Calculated properties

| compound | space group | system | functional | remark | result | measured |
|---|---|---|---|---|---|---|
| TaRuN2 (tantalum ruthenium nitride) | P3m1 | - | PET-MAD-S 1.6 (machine-learned potential) | without LO-TO splitting | highest optical phonon frequency at Γ 662 cm⁻¹ | - |
| CdPbO2 | P4mm | at 6 GPa | GLLB-SC | - | directionally averaged hole effective mass (harmonic mean) 0.455 m₀ | - |
| Ge1 Sn1 Te2 | R-3m | (0001) in-plane biaxial strain of +1.6%, no out-of-plane cell relaxation | LDA | - | E_strain 5.357 meV/atom; mean in-plane stress (negative in compression) 1.844 GPa | - |
| Be1 Ge1 P4 Sn1 Zn1 | I-4 | sheared by +1.5% between the [001] and [110] axes | LDA | - | calculated Eg 1.0 eV | - |
| CdZnCl4 (cadmium zinc chloride) | - | 2D form, +1% in-plane biaxial strain | PW91 | - | ionization potential 8.0 eV | - |
| NiAl2 | I4/mmm | +1% biaxial strain in the (001) plane | LDA | - | average DOS within approximately ±0.2 eV of the Fermi level 0.251 states/eV per atom; mean carrier speed at the Fermi energy 8.390 10⁵ m/s | - |
| RuPtNi2Si4 (ruthenium platinum nickel silicide) | Pm | - | SevenNet-l3i5 (machine-learned potential) | without LO-TO splitting | highest optical phonon frequency at Γ 421 cm⁻¹ | - |
| EuCdZnP2 (europium cadmium zinc phosphide) | P3m1 | - | r2SCAN | - | maximum atom-resolved spin moment 6.507 Bohr magnetons | - |
| KLiTe (potassium lithium telluride) | P4/nmm | (001) in-plane biaxial strain of +3%, no out-of-plane cell relaxation | GW (G0W0 from PBE) | - | calculated Eg 3.7 eV | - |
| TaNbO5 (tantalum niobium oxide) | Pmmm | - | PBEsol | doubtful: the cells may differ in a second way, such as a distortion that only some of them made, so their differences needn't come from the stated change | average nearest-neighbour interatomic distance 1.929 Å | - |
| C1 Fe2 Li2 S1 | P4mm | - | MACE-MPA-0 (machine-learned potential) | - | atomic volume 13 Å3/atom | - |
| CdI2-type SnSe2 | - | under an applied pressure of 4 GPa | PBE+D3(BJ) | - | lowest optical phonon frequency at Γ (imaginary shown as negative) 144.3 cm⁻¹ | - |
| corundum-type In2O3 | - | - | PBE | - | average electron effective mass 0.14 m₀ | In2O3 (Ia-3): electron mass 0.3 m_e (density-of-states) |
| Pb2ZrRuO6 | Fm-3m | at 8 GPa | r2SCAN | - | atomic volume 13 Å3/atom | - |
| HfCoGa | P-62m | -1.5% biaxial strain in the (10-10) plane | PBEsol | - | cell length c 3.212 Å; mass density 11.79 g/cm3; average nearest-neighbour interatomic distance 2.505 Å; shortest center-to-vertex distance in the Hf coordination polyhedron 2.603 Å; maximum first-shell Hf–neighbour separation r_max 2.915 Å; lattice strain Δd/d0 of the (10-10) planes 1.383 % | - |
| Pt3CoGe2Si2 | Pm | - | MACE-MPA-0 (machine-learned potential) | - | atomic volume 15 Å3/atom | - |
| Ag6 I2 S1 Te1 | C2 | - | PBE | - | directionally averaged hole effective mass (harmonic mean) 0.811 m₀ | - |
| HgGaS2 (mercury gallium sulfide) | P-6m2 | - | LDA | - | E_f -0.3 eV/atom | - |
| Ba2LaNa3O6 (barium lanthanum sodium oxide) | P4/mmm | - | PBEsol | doubtful | average DOS within approximately ±0.4 eV of the Fermi level 0.734 states/eV per atom | - |
| intermetallic Ni2Al5 | I4/mmm | - | PBE | - | average DOS within approximately ±0.2 eV of the Fermi level 0.345 states/eV per atom | - |
| SnHfS4 (tin hafnium sulfide) | - | 2D form | optB88-vdW | - | ionization potential 6.6 eV | - |
| RbKMn4As4 (rubidium potassium manganese arsenide) | Cmmm | - | PBE | - | maximum atom-resolved spin moment 3.080 Bohr magnetons | - |
| fluorite-type SiO2 | - | - | PBE | - | atomic volume 8 Å3/atom | SiO2 (P3221): volume 12.56 Å³/atom (diffraction) |
| cubic perovskite CaVO3 | - | under an applied pressure of 12 GPa | LDA | doubtful | magnetic moment 0.0 μ_B/atom | - |